Calculated properties

PBEsol predicts that yttrium gallium scandium nitride (Y2Ga3ScN6) (C2) has an average volume per atom of 11.5 Å³/atom.
PBEsol predicts that the (11-20) face of rubidium erbium oxide (RbErO2) (R-3m) (3.4 Å film) has an ionization potential (IP) of 3.09 eV.
PBEsol predicts that the (11-20) surface of SrAuBi (P63mc) (4.8 Å film) has an ionization potential (IP) of 3.81 eV.
PBEsol gives the (0001) face of Pt7Au2 intermetallic (P-31m) (6.9 Å film) an E_vac − EF of 5.91 eV.
PBEsol predicts that the (010) face of RuNi5 intermetallic (Pmmn) (3.7 Å film) has a DOS within ~0.2 eV of EF of 1.885 states/eV per atom, a spin polarization around the Fermi energy of -24.40 % and a largest on-site spin moment of 0.512 μB.
PET-OMAD-S+D3(BJ) (machine-learned potential) gives wurtzite CdSe (P63mc) a Voigt–Reuss–Hill shear modulus of 12.94 GPa, a polycrystalline Young's modulus (Hill) of 36.03 GPa, a second-order elastic constant C11 of 73.34 GPa, a second-order elastic constant C12 of 50.59 GPa, a second-order elastic constant C13 of 42.32 GPa and a second-order elastic constant C33 of 86.61 GPa. In experiments on it, the shear modulus is 15 GPa (polycrystal, 298 K), the Young's modulus is 42 GPa, the C11 is 74.9 GPa (wurtzite, single crystal, 298 K, adiabatic), the C12 is 45.2 GPa, the C13 is 39.3 GPa (single crystal, 298 K) and the C33 is 84.5 GPa (at room temperature, on a single crystal).
r²SCAN+SOC predicts that the (11-20) surface of InAl3PAs3 (R3m) (4.1 Å film) (remark: doubtful: it includes the strain energy of another functional's geometry) has a surface energy of 0.65 J m⁻².
PBEsol gives the point defect Se(P) in AsIn5P2Sb2 (Cm) (1 in 6) (remark: doubtful) a substitution energy E_sub of -0.10 eV.
WC gives TaNb3W4 (I4mm) (remark: doubtful: it includes the strain energy of another functional's geometry) a formation energy of -0.06 eV/atom.
r²SCAN+rVV10 gives Mg substituting for Ti (next to 6 Pt, 4 Ti and 2 Zn) in Ti3Pt2Zn (Pmma) (1 in 12) a DOS within ~0.4 eV of EF of 0.650 states/eV per atom, a spin polarization around the Fermi energy of 11.67 %, a total magnetization of the cell of 6.897 μB and a largest on-site spin moment of 0.684 μB.
HSE06 predicts that the neutral point defect V(Ru) in sodium strontium ruthenium oxide (NaSr2RuO6) (P21/c) (40-atom cell, from the pure elements) (remark: doubtful: it includes the strain energy of another functional's geometry) has a ΔEf of 11.93 eV.
BEEF-vdW gives the point defect Br(Te) (site 2 of 3) in hafnium palladium telluride (HfPd2Te6) (P-3m1) (1 in 24) a DOS within ~0.4 eV of EF of 0.495 states/eV per atom.
MACE-MPA-0 (machine-learned potential) predicts that SrRuO3 (Imma) has an average volume per atom of 12.6 Å³/atom. In the lab, SrRuO3 (Pnma) shows a volume of 12.08 Å³/atom (diffraction).
r2SCAN predicts that NiAu2Sn4 intermetallic (C2/m) has a DOS within ~0.4 eV of EF of 0.413 states/eV per atom.
r²SCAN+D4 gives the (0001) surface of Cs2ThI6 (P-3m1) (13.7 Å film) a surface energy of 0.08 J m⁻².
r2SCAN predicts that the (110) surface of RbInPo (Cmcm) (8.9 Å film) has a computed minimum direct band gap of 0.516 eV.